Computed values

PW91 run on PdPt₃Ge₂Si₂ [Pm], under an applied pressure of 8 GPa finished: density of states N(E) averaged over approximately EF ± 0.2 eV = 0.243 states/eV per atom
DFT (PBE) run on TiMgO₃ [I4/mcm], constrained to the MgHfO₃ lattice finished: average nearest-neighbor distance ⟨dNN⟩ = 2.106 Å, mean Ti-site bond distance (CN = 6) = 2.037 Å
DFT (PBE) run on NaTaO3 [R-3] (remark: doubtful) finished: reciprocal of the direction-averaged inverse hole effective mass = 2.385 mₑ
mBJ run on AlGa₂PAs₂ [Imm2], -1% (001) biaxial strain finished: reciprocal of the direction-averaged inverse hole effective mass = 0.261 mₑ
DFT (PBE) run on ordered Hf₀.₇₅Ti₀.₂₅C [P4/mmm] finished: density of states N(E) averaged over approximately EF ± 0.2 eV = 0.143 states/eV per atom
DFT (PBEsol) run on cinnabar-type HgSe, +1.5% (101̄0) biaxial strain finished: theoretical minimum vertical band gap = 0.622 eV [lab value: unstrained HgSe (F-43m): band gap = 0.0 eV (zero-gap material)]
WC run on α-LiAlO2 [R-3m], -1% biaxial strain in the (0001) plane finished: atomic volume = 8 Å³/atom [lab value: unstrained LiAlO2 (P41212): volume = 10.43 Å³/atom (345 K, diffraction)]
DFT (PBEsol) run on NbZr₂CN₂ [Cm], Cm-ordered, unlike-pair fraction 44% finished: atomic volume = 13 Å³/atom
RPBE+D3 run on PbSnPBi [R3m] (remark: doubtful: the gap is so narrow that the bands may be crossed or inverted) finished: theoretical minimum vertical band gap = 0.114 eV
DFT (PBE) run on TiZn₂SiO₆ [P4/mmm] finished: mass per unit volume = 4.973 g/cm³, average nearest-neighbor distance ⟨dNN⟩ = 1.955 Å, cell length a = 5.175 Å, lattice parameter c = 3.775 Å, mean Zn-site bond distance (CN = 12) = 2.616 Å
PET-OMAD-S (machine-learned potential) run on Al5P3As2 [R3m] finished: incompressibility = 77 GPa
revPBE run on Al2PAs [F-43m] finished: reciprocal of the direction-averaged inverse hole effective mass = 0.294 mₑ
DFT (r2SCAN) run on orthorhombic Ti₂La₂O₇ [Cmc2₁], +1% (001) biaxial strain finished: average electron effective mass = 1.47 mₑ
PET-OMat-S (machine-learned potential) run on Ni₂BaP₂ [I4/mmm], -2% (001) biaxial strain finished: E_strain = 4.576 meV per atom, ⟨σ∥⟩ (tension positive) = -2.347 GPa
DFT (PBEsol) run on MoTiH [Cm] finished: atomic volume = 11 Å³/atom
MACE-MPA-0 (machine-learned potential) run on half-Heusler SnPdZr, +1.5% (111) biaxial strain (remark: without LO-TO splitting) finished: highest-frequency Γ mode without LO–TO splitting = 172 cm^-1